Formula, Symmetry, Case, observed, Functional, Result
ordered In0.5Al0.5As0.5Sb0.5, R3m, under -1.2% of biaxial strain in the (0001) plane (on the ordered crystal's own axes), -, DFT (PBE), lattice constant a 4.344 Å; lattice constant c 21.55 Å
SiO2, Cc, -, "a = 18.49, b = 4.991 Å (single crystal, single-crystal X-ray diffraction, on the paper's own axes), density 2.27 g/cm³ (low tridymite (monoclinic), 293 K)", DFT (PBE), lattice constant a 5.117 Å; lattice constant b 8.798 Å; lattice constant c 8.428 Å; density 2.104 g/cm³; mean distance to the nearest neighbour 1.621 Å; β of the conventional cell 91.37 °
Co2Cu, C2/m, -, -, DFT (PBE), lattice constant a 9.373 Å; lattice constant b 2.557 Å; lattice constant c 5.842 Å; density 8.929 g/cm³; mean distance to the nearest neighbour 2.451 Å; β of the conventional cell 105.5 °
Zr2TaC, P63/mmc, -, -, DFT (r2SCAN), lattice constant a 3.217 Å; lattice constant c 15.49 Å
R8 Ge, -, "substitutional aluminum atom (Al_Ge) (site 1 of 2), 1 in 32", -, DFT (PBEsol), lattice constant a 9.863 Å; lattice constant c 5.854 Å; mean distance from the doped site to its 4 nearest neighbours 2.510 Å; change in volume per atom -0.160 %
WO3, P-421m, "fluorine-for-oxygen substitution (F_O) (next to 1 W), 8.33% F", -, DFT (PBEsol), lattice constant a 7.565 Å; lattice constant c 3.885 Å; mean distance from the doped site to its nearest neighbour 1.927 Å; change in volume per atom -0.015 %
CdGeN2, P3m1, "C substituting for N (next to 1 Ge), 5.56% C", -, DFT (PBEsol), lattice constant a 3.272 Å; lattice constant c 5.800 Å; mean distance from the doped site to its nearest neighbour 1.835 Å; change in volume per atom 0.225 %
AlInGaPSb2, P21, -, -, DFT (r2SCAN), lattice constant a 6.067 Å; lattice constant b 6.056 Å; lattice constant c 9.558 Å
ordered GaP0.2As0.4Sb0.4, Imm2, "lead-for-gallium substitution (Pb_Ga) (next to 1 As and 3 Sb), 10% Pb", -, DFT (PBE), lattice constant a 4.202 Å; lattice constant b 21.38 Å; lattice constant c 5.913 Å; mean distance from the doped site to its 4 nearest neighbours 2.885 Å; change in volume per atom 4.281 %
CdZnO2, R3m, "Ga substituting for Cd, 1 in 7", -, DFT (PBEsol), lattice constant a 3.351 Å; lattice constant c 16.70 Å; mean distance from the doped site to its 4 nearest neighbours 1.870 Å; change in volume per atom -1.887 %
Sc2TiSiO7, Cm, -, -, DFT (PBEsol), lattice constant a 6.394 Å; lattice constant b 8.654 Å; lattice constant c 4.947 Å
InGa2P3, I-4m2, "Ge substituting for Ga, 1 in 10", -, DFT (PBEsol), lattice constant a 3.957 Å; lattice constant c 16.82 Å; mean distance from the doped site to its 4 nearest neighbours 2.411 Å; change in volume per atom 0.856 %